ordered Ba₃Sn₀.₅Si₀.₅O₅ in I4̄2m, No. 121 | rigid-ion Morse (force field) | average volume per atom: 17.9 Å3/atom
CdZnTe2 in P-4m2 | MACE-MPA-0+D3(BJ) (machine-learned potential) | average volume per atom: 31.7 Å3/atom
TaSiAs in P4/nmm, No. 129 | PBEsol | average volume per atom: 15.9 Å3/atom [measured: volume 16.03 Å³/atom (diffraction)]
Zn4TeSSe2 in Pm | MACE-MPA-0 (machine-learned potential) | average volume per atom: 24.2 Å3/atom
ordered Sn₀.₃₇₅Si₀.₁₂₅Ge₀.₅ in R3, No. 146 | r²SCAN | average volume per atom: 24.6 Å3/atom
MgZn₂As₂P₄ in P4̄2m, No. 111 | r²SCAN | average volume per atom: 21.0 Å3/atom
Ta₃TiGe₂Si₆ in C2, No. 5 | PBE | average volume per atom: 15.0 Å3/atom
ordered Sn₀.₇₅Ge₀.₂₅ in P3m1, No. 156 | PBE+D3(BJ) | average volume per atom: 32.5 Å3/atom
TlBiF₄ in P4̄2₁m, No. 113 | SevenNet-0 (machine-learned potential) | average volume per atom: 22.8 Å3/atom
Mn₂RuGe in Ama2, No. 40 | PBEsol (remark: doubtful) | average volume per atom: 12.4 Å3/atom
HfZrCN in R3m, No. 160 | PBE | average volume per atom: 12.4 Å3/atom
rhombohedral MoB₂ | PET-OMat-S (machine-learned potential) | average volume per atom: 9.2 Å3/atom [measured: MoB2 (P6/mmm): volume 8.36 Å³/atom (diffraction)]
ordered Sr₀.₅Ca₀.₅TiO₃ in Fm3̄m, No. 225 | PET-OMat-S+D3(BJ) (machine-learned potential) | average volume per atom: 11.8 Å3/atom
GaAl₂As₃ in Imm2, No. 44 | PBE+D3 | average volume per atom: 23.3 Å3/atom
D03 Fe₃Co | PBE | average volume per atom: 11.5 Å3/atom
Ga2TeSe in P3m1 | MACE-MPA-0+D3(BJ) (machine-learned potential) | average volume per atom: 26.9 Å3/atom
CuAgAl2Se4 in I-4 | PBEsol | average volume per atom: 22.7 Å3/atom
Nb₂O₅ in Pbam, No. 55 | SevenNet-0+D3(BJ) (machine-learned potential) (remark: doubtful: it relaxed to a cell whose proportions differ from the given one's by over 8%) | average volume per atom: 16.9 Å3/atom [measured: Nb2O5 (C2/c): volume 11.91 Å³/atom (diffraction)]
YAg₂ in I4/mmm, No. 139 | PET-OMat-S (machine-learned potential) | average volume per atom: 21.7 Å3/atom
Hf₂Ta₃C₅ in Immm, No. 71 | r²SCAN | average volume per atom: 11.6 Å3/atom
Cu₃In₂AlO₆ in C2/m, No. 12 | MACE-MPA-0 (machine-learned potential) | average volume per atom: 13.0 Å3/atom
ordered Mg₀.₅Cd₀.₅GeP₂ in I4̄, No. 82 | r²SCAN | average volume per atom: 22.2 Å3/atom
WIrO₄ in Cmmm, No. 65 | MACE-MPA-0 (machine-learned potential) (remark: doubtful: it relaxed to a cell whose proportions differ from the given one's by over 8%) | average volume per atom: 11.7 Å3/atom
RuCoAl₂ in P4/mmm, No. 123 | PBEsol | average volume per atom: 12.3 Å3/atom